First-principles data

NbFeNiGa (I-4m2), (100) surface, 3.8 Å film / mBEEF (remark: doubtful: it includes the strain energy of another functional's geometry) / surface energy 2.2 J/m2
Ca2 Cu3 Ga4 Zn1 (P-4m2, no. 115), Al at the Ga position (Al_Ga) (site 3 of 3), sublattice concentration 1/16 / r2SCAN (remark: doubtful: the cells may differ in a second way, such as a distortion that only some of them made, so their differences needn't come from the stated change) / lattice constant a 4.190 Å / lattice constant c 10.12 Å / mean distance from the doped site to its 5 nearest neighbours 2.510 Å
Cl11 N3 P4 (R3, no. 146), As at the N position (As_N), sublattice concentration 1/6 / SCAN0 / computed widest gap near the Fermi level 4.282 eV / computed gap between filled and empty levels 4.282 eV
rutile VO2 (P42/mnm), Si substituting for O, 1 in 16 / r2SCAN / lattice constant a 4.636 Å / lattice constant c 2.860 Å / mean distance from the doped site to its 3 nearest neighbours 1.766 Å / change in volume per atom 5.390 %
In2 N2 Sr1(11-20) slab (P6_3/mmc, no. 194), 3.5 Å thick film / PBEsol / surface energy 0.8 J/m2
Fe1 Ir2(1 0 0) slab (C2/m, no. 12), 9.3 Å thick film / HSE12s (remark: not the ground state; doubtful: it includes the strain energy of another functional's geometry) / surface energy 2.8 J/m2
TiSnPt2Se8 (P3m1), neutral Ti-on-Pt antisite (site 1 of 2), 36-atom cell, from the pure elements / PET-OMat-S (machine-learned potential) (remark: doubtful: it includes the strain energy of another functional's geometry) / formation energy -1.3 eV
NiAlGe (F-43m), (110) surface, 7.9 Å film / HSE06 / computed band gap 0.0 eV
fcc Cu, substitutional Mo (Mo_Cu), sublattice concentration 1/27 / PBEsol (remark: doubtful) / substitution energy 2.1 eV
Rb1 Se2 Sm1 (R-3m, no. 166) / PBEsol / volume 31 Å³/atom [experiment: volume 31.26 Å³/atom (153 K, diffraction)]
ScRhNiZn (F-43m) / HSE06 / density of states within about 0.4 eV of the Fermi level 0.376 states/eV per atom
As1 Ga2 P1(0001) slab (R-3m, no. 166), 13.0 Å thick film / r2SCAN+rVV10 / work function 4.3 eV
Ag1 Ga3 Ge4 Sr2 (C222, no. 21), Sb at the Ge position (Sb_Ge) (site 1 of 3), sublattice concentration 1/12 / r2SCAN / lattice constant c 10.13 Å / mean distance from the doped site to its 4 nearest neighbours 2.815 Å / change in volume per atom 2.027 %
1T-VSe2 / HSE06+D3(BJ) / largest spin moment on one atom 1.502 μB
Hf2 S1(11-20) slab (P6_3/mmc, no. 194), 5.0 Å thick film / PBEsol / computed band gap 0.0 eV
Zr4Zn3Al (P4/mmm), (110) surface, 4.3 Å film / r2SCAN / surface energy 1.7 J/m2
Ba2AuN2 (P-1) / AM05 / density of states within about 0.4 eV of the Fermi level 0.531 states/eV per atom
YZrGe (P4/nmm), (100) surface, 4.1 Å film / HSE12s / computed band gap 0.0 eV
Sn1 Ti3(1 0 0) slab (I4/mmm, no. 139), 8.0 Å thick film / PBEsol / work function 4.1 eV
Ca5 O6 Zn1 (C2/m, no. 12), Na at the Ca position (Na_Ca) (site 3 of 3), sublattice concentration 1/20 / PBEsol0 / computed gap between filled and empty levels 0.000 eV / net spin moment of the cell 1 μB / largest spin moment on one atom 0.122 μB
Ge1 Si5(0 0 1) slab (P2/c, no. 13), H-terminated 16.4 Å slab / HSE06 (remark: doubtful: the cell's symmetry or starting geometry may have kept it from a lower structure) / computed band gap 1.4 eV
ScZr5Zn4 (P4/mmm), Ga substituting for Zn (site 1 of 2), 1 in 16 / r2SCAN+D3(BJ) / substitution energy -0.6 eV
Co1 Cu5 Ni4(1 0 0) slab (C2/m, no. 12), 12.4 Å thick film / MACE-MPA-0 (machine-learned potential) / surface energy 1.9 J/m2
high-pressure UO3(1 0 0) slab, 7.8 Å thick film / HSE06 / electron affinity 4.4 eV
BaRhPdSb2 (P4/nmm), (100) surface, 9.4 Å film / optB88-vdW / work function 3.6 eV
cubic MgZrF6 / HISS / computed widest gap near the Fermi level 10.44 eV / computed gap between filled and empty levels 10.44 eV
BaCaAu2 (P4/mmm), (110) surface, 10.6 Å film / PBEsol (remark: doubtful) / density of states within about 0.2 eV of the Fermi level 0.683 states/eV per atom
Fe2 Ga1 V1 (Fm-3m, no. 225), Zn at the Ga position (Zn_Ga), sublattice concentration 1/8 / HSE06 / computed widest gap near the Fermi level 0.919 eV / computed gap between filled and empty levels 0.000 eV
monoclinic Lu2O3 (C2/m, no. 12), neutral Lu self-interstitial (Lu_i), in the lutetium-rich limit, using a cell of 30 atoms / r2SCAN+SOC (remark: doubtful: it includes the strain energy of another functional's geometry) / formation energy 6.5 eV
In3 S6 Sc1 (P2_1/m, no. 11), Y at the Sc position (Y_Sc), sublattice concentration 1/4 / r2SCAN / computed widest gap near the Fermi level 1.633 eV / computed gap between filled and empty levels 1.633 eV
As1 In5 P1 Sb3(0 1 0) slab (Imm2, no. 44), 8.9 Å thick film / optPBE-vdW / ionization potential 4.8 eV
Pt3 Se10 Zr2 (C2/m, no. 12) / LDA / hole mass (harmonic mean over directions) 1.337 m_e